Simulation summary

crystal & symmetry & system & functional & remark & result & measured \\
\hline
LaMnO3 & Pm-3m & at 9 GPa & PBE & - & density of states within about 0.2 eV of the Fermi level 0.233 states/eV per atom; spin polarisation near the Fermi level -27.43 %; largest spin moment on one atom 2.856 μB & LaMnO3 (perovskite, Pnma) at ambient pressure: ordered moment = 3.9 μB (for Mn) \\
ordered In$_{0.8}$Al$_{0.2}$P & #8 & - & PET-OMAD-S (machine-learned potential) & - & formation energy -0.27 eV per atom & - \\
GeSeSnTe & #31 & - & TASK & - & computed band gap 0.70 eV & - \\
AlPO4 & I-4 & - & r2SCAN & - & lowest optical phonon at the zone centre (negative if imaginary) 126.9 cm⁻¹ & - \\
HfMoO4 & Cmmm & - & MACE-MPA-0 (machine-learned potential) & - & volume 12.6 Å³ per atom & - \\
InGaSe2 & P-3m1 & - & LDA & - & hole mass (harmonic mean over directions) 0.115 m_e & - \\
HfTaTe$_{6}$V & #156 & - & PBE+D3(BJ) & - & density 8.444 g/cm³; mean distance to the nearest neighbour 2.780 Å; lattice constant a 3.713 Å; lattice constant c 19.37 Å; mean distance from the Ta site to its 6 nearest neighbours 2.797 Å & - \\
ScTi3N4 & Pm-3m & -2% biaxial strain in the (001) plane & GFN1-xTB (tight binding) & - & volume 9.1 Å³ per atom & - \\
CoGe3Ni2Si3 & I-4m2 & - & PBEsol & - & formation energy -0.34 eV per atom & - \\
Ba$_{3}$O$_{9}$Ti$_{2}$Zr & #35 & (100)-plane biaxial strain: +0.8% & PBEsol & - & lattice constant a 5.671 Å; lattice constant b 17.23 Å; lattice constant c 4.192 Å; density 6.022 g/cm³; mean distance to the nearest neighbour 2.115 Å; shortest distance from Ba to its first shell of neighbours 2.796 Å & - \\
CsRbPt3S4 & Cmmm & - & LAK & doubtful: it includes the strain energy of another functional's geometry & energy relative to the Fmm2 order -0.104 meV/atom & - \\
GeSi3 & R3m & +1% biaxial strain in the (0001) plane & Tersoff (force field) & - & lowest optical phonon at the zone centre (negative if imaginary) 141.8 cm⁻¹ & - \\
AgMn$_{6}$N$_{2}$Zn & #123 & - & PBEsol & - & formation energy -0.23 eV per atom & - \\
rock-salt TaC & Fm-3m & -1.5% uniaxial strain along [111] & PET-OMAD-S (machine-learned potential) & - & energy relative to the unstrained cell 2.339 meV/atom; uniaxial stress, positive in tension -4.394 GPa & - \\
AlMg$_{2}$O$_{5}$V & #9 & - & r2SCAN & - & magnetic moment 0.22 μB per atom & - \\
SrTiN2 & P-6m2 & - & r2SCAN & - & computed band gap 0.00 eV & SrTiN2 (P4/nmm): band gap = 1.63 eV (polycrystal, optical absorption edge) \\